Compound  Space group  Case  lab value  Functional  Total magnetic moment per atom [Bohr magnetons per atom]
MnCoGe (manganese cobalt germanide)  No. 194  -2% equibiaxial strain in (0001)  MnCoGe (hexagonal Ni2In-type, P63/mmc): saturation moment per atom = 0.9267 μB (literature measurement)  PBEsol  0.91